Computed values

1. TaNb2Mo5 [I4/mmm], (100) surface, 9.0 Å film: r2SCAN mean nearest-neighbor separation 2.688 angstrom, slab thickness d between the centres of the outermost atoms 6.715 angstrom, smallest interatomic separation 2.613 angstrom
2. ZnSnSbBi [R3m], (11-20) surface, 4.5 Å film: HSE06 (remark: doubtful: this k-mesh is coarse for a metal) electron affinity χ 4.01 eV
3. Hf2Nb2CN2 [Imm2], V(Nb)^{0} center (5-fold site), 35-atom cell: HISS near-Fermi-level density of states (DOS, window half-width ≈ 0.4 eV) 0.327 states/eV per atom
4. La2Pt2SiGe3 [Amm2]: BEEF-vdW (remark: doubtful: it includes the strain energy of another functional's geometry) formation energy from the elements -0.87 eV atom⁻¹
5. Fe2Pd6Ag, (001) film, about 8 Å thick (on the ordered crystal's own axes), with Mn for the outermost Fe: HSE12s vacuum work function 3.86 eV
6. La2Sc2Ge2N [I4/mmm], neutral Ge-on-Sc antisite, 35-atom cell: r2SCAN average nearest-neighbor outward relaxation at the defect site 0.123 angstrom, largest host-atom relaxation distance 0.123 angstrom
7. zircon-type LuVO4 [I41/amd], (100) surface, 10.5 Å film: r2SCAN theoretical bandgap 3.08 eV [experimental value: bulk LuVO4 (I41/amd): band gap 3.79 eV (normal-incidence reflectance maximum)]
8. LiLa2RuO6 [P21/c], Li(La)^{0} center, 40-atom cell: r2SCAN+D3(BJ) (remark: not the ground state) net magnetic moment of the simulation cell (spin only) 10 μ_B, largest single-site spin moment (m_max) 1.621 μ_B
9. Ir4Bi4Te3S [R3]: r2SCAN formation energy from the elements -0.27 eV atom⁻¹
10. Sr2CuNi3P4 [P-4m2]: r2SCAN near-Fermi-level density of states (DOS, window half-width ≈ 0.4 eV) 0.463 states/eV per atom
11. Bi3O4Br [P4/mmm], V(Br)^{0} center, 32-atom cell: HSE06 theoretical largest spacing between adjacent energy levels near the Fermi level 1.648 eV, theoretical HOMO-LUMO gap 0.000 eV
12. K2AgAuZrTe4 [C222]: BLYP (remark: doubtful) mh* (harmonic average over directions) 0.824 mₑ
13. KAsF6 [C2/m], (001) surface, 16.8 Å film: r2SCAN+rVV10 electron affinity χ 3.55 eV
14. Ta2Mn3Si [P63/mmc], (10-10) surface, 8.3 Å film: HISS (remark: doubtful: it includes the strain energy of another functional's geometry) surface energy σ 2.31 J/m2
15. K3AgF4 [P63/mmc]: PET-MAD-S 1.6 (machine-learned potential) isotropic shear modulus μ (Hill approximation) 17.61 GPa, Hill-averaged Young's modulus 46.17 GPa, c11 58.59 GPa, c12 32.34 GPa, c13 27.08 GPa, c33 77.81 GPa
16. Cu4Ge2S2TeSe3 [P1]: rMS-RPBEl (remark: doubtful: it includes the strain energy of another functional's geometry) enthalpy of mixing ΔH_mix from the Imm2 end members Cu2GeSSe2 and Cu2GeSTe2 7.998 meV per atom
17. Mg4Ag3Sn [R-3m]: LDA near-Fermi-level density of states (DOS, window half-width ≈ 0.4 eV) 0.272 states/eV per atom
18. ScHf3Pt2, slab model of the (110) surface, about 8 Å thick (on the ordered crystal's own axes): HSE06 theoretical bandgap 0.00 eV
19. ZnSe [R3m], (11-20) surface, 6.0 Å film: PET-OMat-S+D3(BJ) (machine-learned potential) surface energy σ 0.53 J/m2 [experimental value: ZnSe (F-43m): surface energy 0.6 J/m² ((110) face, fracture energy, fracture experiments)]
20. Mg2HgZnSe2S2 [C2]: WC formation energy from the elements -0.90 eV atom⁻¹
21. NbNiCuAl [F-43m], V(Nb)^{0} center, 32-atom cell: r2SCAN+rVV10 near-Fermi-level density of states (DOS, window half-width ≈ 0.4 eV) 0.350 states/eV per atom
22. MgTl2SiTe4 [I-42m], (100) surface, 8.3 Å film: PET-OMAD-S (machine-learned potential) surface energy σ 0.17 J/m2
23. In3GaP2Sb2 [P1], Zn substituting for Ga, 1 in 4: PET-OMat-S (machine-learned potential) ΔE_sub 0.21 eV
24. RuRh2NiAl4 [Amm2], Ni(Rh)^{0} center (site 1 of 2), 32-atom cell, from the pure elements: PBEsol E_form 1.16 eV
25. MoZr3O8 [C222]: r2SCAN near-Fermi-level density of states (DOS, window half-width ≈ 0.4 eV) 0.248 states/eV per atom, spin polarization near the Fermi level 99.77 %, largest single-site spin moment (m_max) 1.669 μ_B
26. WMo [Fd-3m], (111) surface, 10.9 Å film: TM near-Fermi-level density of states (DOS, window half-width ≈ 0.2 eV) 0.456 states/eV per atom
27. Sc3As2S, slab model of the (10-10) surface, about 10 Å thick ({211} on the underlying cubic axes): r2SCAN vacuum work function 3.86 eV
28. MgBi2O6 [P42/mnm]: MS-PBEl theoretical HOMO-LUMO gap 0.022 eV
29. NiAs-type ScTe [P63/mmc], (11-20) surface, 10.1 Å film: r2SCAN+SOC vacuum work function 3.34 eV
30. MgSc2Au4Al [R-3m], Sn substituting for Mg, 1 in 4: HSE06 near-Fermi-level density of states (DOS, window half-width ≈ 0.4 eV) 0.362 states/eV per atom
31. BaSe2S [P-421m], (100) surface, 10.6 Å film: PBEsol electron affinity χ 3.94 eV
32. KScTi2O6 [C2/c]: r2SCAN+D3(BJ)-ATM volume 15.6 Å³ per atom